With hybrid DFT (HSE06), we obtain for AuAg<sub>3</sub> intermetallic in I4/mmm, tetragonal (-1% biaxial strain parallel to (001)) a cell volume per atom of 17.5 A^3/atom. Calculations on YMoN<sub>3</sub> (yttrium molybdenum nitride) in Pmc2<sub>1</sub>, orthorhombic with r²SCAN+SOC yield a cell volume per atom of 13.0 A^3/atom. Calculations on Cs<sub>2</sub>SrF<sub>4</sub> (cesium strontium fluoride) in I4/mmm, tetragonal with PET-OMAD-S+D3(BJ) (machine-learned potential) yield a cell volume per atom of 22.7 A^3/atom. With SevenNet-0 (machine-learned potential), we obtain for wurtzite GaP in P63mc a cell volume per atom of 20.9 A^3/atom. Measurements on GaP (F-43m) find a volume of 20.24 Å³/atom (diffraction). With PET-OMat-S (machine-learned potential), we obtain for ordered PbSe<sub>0.5</sub>Te<sub>0.5</sub> in P4/nmm, tetragonal (+1.6% biaxial strain parallel to (001)) a cell volume per atom of 33.7 A^3/atom. With vdW-DF3-opt1, we obtain for Na<sub>2</sub>CdSnBr<sub>6</sub> (sodium cadmium tin bromide) in R3, rhombohedral a cell volume per atom of 29.8 A^3/atom. Calculations on ordered AlSb<sub>0.75</sub>As<sub>0.25</sub> in P-43m, cubic with PET-OMat-S+D3(BJ) (machine-learned potential) yield a cell volume per atom of 27.4 A^3/atom. Calculations on Ga3AlP3N in Amm2 with DFT (PBEsol) yield a cell volume per atom of 17.5 A^3/atom.